DFT results

Nb2Cr6Sn (Immm) was studied in PBEsol, where its volume equals 13.6 Å³ per atom.
In2AlTe4 (I-42m) was studied in AM05 (remark: doubtful: it relaxed to a cell whose proportions differ from the given one's by over 8%), where its volume equals 36.0 Å³ per atom.
Within r2SCAN, CeSbTe (P4/nmm) (remark: doubtful: the cell isn't fully relaxed) is found to have a volume of 30.4 Å³ per atom. Experimentally, CeSbTe (Pnma) has a volume of 30.15 Å³/atom (diffraction).
Cd3Zn2Se3Te2 (Cm) was studied in r2SCAN, where its volume equals 28.6 Å³ per atom.
Within PBEsol, Ag2GeS3 (Cc) is found to have a volume of 21.6 Å³ per atom. In experiments on Ag2GeS3 (Cmc21), the volume is 22.06 Å³/atom (diffraction).
Within MACE-MPA-0 (machine-learned potential), Ta2NbW3 (Cmmm) is found to have a volume of 17.1 Å³ per atom.
Within MACE-MPA-0 (machine-learned potential), LaY3Bi2AsTe (C2/m) is found to have a volume of 30.6 Å³ per atom.
ZnSiO3 (Amm2) was studied in r2SCAN, where its volume equals 13.0 Å³ per atom. When ZnSiO3 (C2/c) is measured, the volume is 11.05 Å³/atom (diffraction).
Sr4Cu4Sc3AlN4 (I4mm) was studied in HSE06, where its volume equals 19.4 Å³ per atom.
ZrTiSn (P-62m) was studied in PET-MAD-S 1.6 (machine-learned potential), where its volume equals 21.1 Å³ per atom.
Within PBEsol, Ir3Ni3GeSi5 (Pmm2) is found to have a volume of 12.7 Å³ per atom.
Within PBEsol, NaCu4Se3S (P3m1) is found to have a volume of 18.2 Å³ per atom.